Computed values

Compound & Symmetry & Case & Method & Remark & Result & lab value \\
\hline
YLiF2I2 & R3m, #160 & - & PBE+rVV10L & - & hole mass (harmonic mean over directions) 0.765 m_e & - \\
scandium lanthanum oxide (ScLaO3) & R3c, #161 & - & vdW-DF-C09 & doubtful & calculated band gap 4.0 eV & ScLaO3 (Pnma): band gap 6.0 eV (onset of optical conductivity) \\
copper indium diselenide & P63/mmc, #194 & - & r²SCAN+D4 & - & hole mass (harmonic mean over directions) 0.657 m_e; shear modulus (Hill average) 9.29 GPa; Young's modulus (Hill average) 26.42 GPa; elastic constant C11 66.82 GPa; elastic constant C12 32.23 GPa & CuInSe2 (I-42d): shear modulus 21.81 GPa (polycrystal, 295 K, from pulse-echo speeds of sound); CuInSe2 (chalcopyrite, I-42d): hole mass 0.73 m_e, Young's modulus 68.8 GPa (ultrasound) \\
wurtzite Si0.5Ge0.5 & - & -0.8% equibiaxial strain in (0001) & DFT (PBE) & - & lowest optical phonon at the zone centre (negative if imaginary) 70.20 cm⁻¹ & - \\
cesium rubidium iron arsenide (CsRbFe4As4) & Cmmm, #65 & - & SevenNet-l3i5 (machine-learned potential) & - & volume 21 Å³/atom & - \\
lithium gallium aluminum oxide (Li2GaAlO4) & Pc, #7 & - & MACE-MPA-0+D3(BJ) (machine-learned potential) & - & bulk modulus 96 GPa & - \\
PtPdCo2 intermetallic & C2/m, #12 & - & EAM (force field) & - & bulk modulus 224 GPa & - \\
TaSi4C5 & P3m1, #156 & - & PET-OMat-S (machine-learned potential) & - & bulk modulus 202 GPa & - \\
beryllium zinc selenide (BeZn2Se3) & Immm, #71 & - & revPBE & doubtful: it includes the strain energy of another functional's geometry & energy of formation -0.3 eV/atom & - \\
AlIn3AsSb3 & Pmm2, #25 & - & PET-OMAD-S (machine-learned potential) & - & shear modulus (Hill average) 22.96 GPa; Young's modulus (Hill average) 58.95 GPa & - \\
ordered Hf0.5Ti0.5S2 & P-3m1, #164 & - & RPBE & - & calculated smallest direct gap 0.406 eV & - \\
Cd3S2Se & P-3m1 & - & DFT (PBEsol) & - & density of states at the Fermi level 0.115 states/eV per atom & - \\
rock salt titanium nitride & - & uniaxial [110] strain of -0.75% & GFN1-xTB (tight binding) & - & energy relative to the unstrained cell 0.389 meV/atom; uniaxial stress, positive in tension -2.075 GPa & - \\
silver aluminum telluride & Amm2, #38 & pressurized to 1 GPa & DFT-LDA & - & volume 25 Å³/atom & AgAlTe2 (I-42d) at ambient pressure: volume 29.31 Å³/atom (diffraction) \\
barium aluminum titanium oxide (BaAl2TiO6) & R32, #155 & pressurized to 4 GPa & SevenNet-l3i5 (machine-learned potential) & - & volume 11 Å³/atom & - \\
PrHg2 intermetallic & P6/mmm, #191 & - & r2SCAN meta-GGA & not the ground state & volume 26 Å³/atom & - \\